First-principles data

MgWN2 (R-3m)
functional: r2SCAN+rVV10
density ρ: 10.02 g/cm³
cohesive energy per atom: 5.78 eV per atom
density of states at the Fermi level: 0.305 per eV per atom

Mg4SnGe11Se24 (R3)
functional: r2SCAN+rVV10
magnetization M: 0.00 μB/atom

V15CuC16 (Im-3m, cubic), spin polarization neglected
functional: r²SCAN
density ρ: 5.92 g/cm³
cohesive energy per atom: 6.49 eV per atom
density of states at the Fermi level: 0.666 per eV per atom

Ba3Sn2RuO9 (P4/mmm)
functional: r²SCAN
remark: the magnetic order is undecided
maximum on-site magnetic moment: 1.19 μ_B
saturation magnetization: 0.12 T
modulus of the electron spin polarization P(EF): 84 %
E(lowest non-FM order) − E(FM): 0.0 meV per magnetic atom

HfB2O5 (P21/c), interstitial Cl
functional: the study of a defect (r2SCAN, against HSE06's band edges)
defect formation enthalpy at mid-gap EF under the growth conditions most favourable to the defect: 7.51 eV
interstitial incorporation energy of chlorine from its elemental phase, with the Fermi level at the centre of the band gap: 6.31 eV

Ba2PtAu2 (Amm2, orthorhombic)
functional: r²SCAN
average volume per atom: 29.5 Å^3/atom

CoScS (F-43m)
functional: r²SCAN
electronic dielectric permittivity εel (r2SCAN meta-GGA): 15.98

NaCa3CeV3O13 (P-1)
functional: r2SCAN+U
modulus of rigidity: 33 GPa
Young's modulus of elasticity: 86 GPa

Fe7Co11 (P4/mmm, tetragonal)
functional: r²SCAN
modulus of rigidity: 121 GPa
Young's modulus of elasticity: 303 GPa

ZnCN2 (R-3m, rhombohedral)
functional: HSE
average volume per atom: 10.8 Å^3/atom
expt.: ZnCN2 (I-42d): volume 13.16 Å³/atom (293 K, diffraction)

TlAuS2 (P4/mbm, tetragonal)
functional: r²SCAN
average volume per atom: 25.2 Å^3/atom

Sc5PdGe2 (Cmcm), interstitial N
functional: r²SCAN
binding energy for single-N insertion: 3.64 eV
effective volume of one added nitrogen atom: -4.9 Å³
M_tot(host cell + one N atom) − M_tot(host cell): 0.00 μ_B

Fe5O8 (P2_1/c, monoclinic)
functional: r2SCAN+U
maximum on-site magnetic moment: 3.86 μ_B
saturation magnetization: 0.00 T
E(lowest non-FM order) − E(FM): -189.1 meV per magnetic atom

CuIr18O40 (Pmm2, orthorhombic)
functional: r²SCAN
average volume per atom: 10.8 Å^3/atom

SrAl2C2 (Pnma, orthorhombic)
functional: r²SCAN
E_f: -0.14 eV per atom

MgSc8(SH)6S10 (C2, monoclinic)
functional: r²SCAN
density ρ: 2.41 g/cm³
E_hull (compound itself excluded from the hull): 51 meV/atom
cohesive energy per atom: 4.59 eV per atom